compound & space group & case & functional & remark & result & observed \\
\hline
Zn$_{2}$CuNi & P4/mmm, tetragonal & - & revPBE & - & DOS within ~0.2 eV of E$_{F}$ 0.414 states/eV per atom; average band velocity magnitude at E$_{F}$ 6.765 10⁵ m/s & - \\
NbW2Si6 & Fmmm & (001) surface, 20.5 Å film & rev-vdW-DF2 & - & WF 4.63 eV & - \\
ordered Cd$_{0.5}$Zn$_{0.5}$Cl$_{2}$ & P2/m, monoclinic & - & PBE+D3(BJ) & - & compression modulus 23 GPa & - \\
AlGaInP$_{3}$ & Cm, monoclinic & neutral vacant phosphorus site (Va$_{\mathrm{P}}$) (next to 1 Al, 1 Ga and 2 In), 36-atom supercell, +1.6% in-plane biaxial strain, (100)-oriented in the ordered crystal's frame, pure-element reservoirs & DFT-r2SCAN & doubtful: it includes the strain energy of another functional's geometry & formation energy E$_{f}$ 3.41 eV & - \\
ordered Sn$_{0.5}$Ge$_{0.5}$O$_{2}$ & P$\bar{4}$2$_{1}$m, tetragonal & bismuth atom occupying a tin lattice site (Bi$_{\mathrm{Sn}}$), 1/4 substitution & DFT-PBEsol & - & a 4.639 Å; lattice parameter c 6.205 Å; mean distance between the dopant and its 6 nearest neighbours 2.160 Å; ΔV$_{atom}$/V$_{atom}$ 3.414 % & - \\
δ-SnAu & - & (10$\bar{1}$0) surface plane, slab thickness = 3.8 Å & DFT-PBEsol & - & surface energy σ 0.61 J/m² & - \\
Ga$_{2}$InTe$_{3}$ & - & ultrathin sheet & HSE03 & - & ionisation energy 5.64 eV & - \\
GaSe & - & neutral vacant gallium site (Va$_{\mathrm{Ga}}$) in a sheet, 36-atom supercell & PBEsol+D3 & doubtful & WF 5.59 eV & - \\
Zn$_{3}$SeTe$_{2}$ & P3m1, trigonal & (11$\bar{2}$0) surface plane, slab thickness = 4.2 Å & RPBE & doubtful: it includes the strain energy of another functional's geometry & surface energy σ 0.13 J/m² & - \\
ordered MgS$_{0.5}$Se$_{0.5}$ & P4/mmm, tetragonal & (110) surface plane, slab thickness = 8.0 Å & DFT-PBEsol & - & ionisation energy 5.51 eV & - \\
Mg$_{2}$SiGeP$_{4}$ & I$\bar{4}$, tetragonal & - & DFT-PBEsol & doubtful & one-third of the trace of the high-frequency dielectric tensor 9.295; static refractive index n(0) averaged over directions 3.049 & - \\
MgCaSi & Pnma, orthorhombic & (010) surface plane, slab thickness = 8.8 Å & DFT-r2SCAN & doubtful: it includes the strain energy of another functional's geometry & surface energy σ 1.08 J/m² & - \\
TiVGe2Si2 & F222 & - & DFT-r2SCAN & doubtful: it includes the strain energy of another functional's geometry & ΔH$_{f}$ -0.33 eV atom⁻¹ & - \\
rhombohedral GeSe & R3m, rhombohedral & (11$\bar{2}$0) surface plane, slab thickness = 15.7 Å & DFT (LDA) & - & EA 4.42 eV & GeSe (Pnma): electron affinity 4.27 eV (ionisation energy less the band gap) \\
zinc-blende ZnO & - & (110) surface plane, slab thickness = 11.3 Å & DFT-PBEsol & - & ionisation energy 6.02 eV & ZnO (P63mc): ionisation energy 7.82 eV (photothreshold) \\
LiI & P6$_{3}$mc, hexagonal & (10$\bar{1}$0) surface plane, slab thickness = 7.9 Å & PET-MAD-S 1.6+D3(BJ) (machine-learned potential) & - & surface energy σ 0.22 J/m² & - \\
Al$_{2}$NiCo & P4/mmm, tetragonal & - & DFT-PBEsol & - & DOS within ~0.2 eV of E$_{F}$ 0.587 states/eV per atom & - \\
zinc-blende InP & - & - & DFT-PBEsol & - & calculated minimum direct band gap 0.346 eV & band gap 1.35 eV (cubic (-43m)) \\
MoTiN$_{2}$ & P6$_{3}$/mmc, hexagonal & - & r2SCAN+SOC & - & DOS within ~0.4 eV of E$_{F}$ 0.524 states/eV per atom & - \\
Ga2AlAs2Sb & P3m1 & (11-20) surface, 6.3 Å film & PET-MAD-S 1.6 (machine-learned potential) & - & surface energy σ 0.69 J/m² & - \\
Bi3SbTeSe5 & - & sheet & DFT (LDA) & - & ionisation energy 5.75 eV & - \\
Al$_{5}$Ta$_{3}$ & P4/mmm, tetragonal & gallium atom occupying an aluminum lattice site (Ga$_{\mathrm{Al}}$) (next to 8 Al and 4 Ta), 1/20 substitution & DFT-PBE & doubtful: it includes the strain energy of another functional's geometry & energy of substitution 0.16 eV & - \\
α-BeCl2 & Ibam & Se substituting for Cl, 5% Se & PBE+D3(BJ) & - & total spin magnetic moment of the cell 1.001 Bohr magnetons; largest on-site spin moment 0.518 Bohr magnetons & - \\
GaLiNaH$_{2}$ & I4mm, tetragonal & - & PET-OMat-S (machine-learned potential) & - & cell volume per atom 13.0 A^3/atom & - \\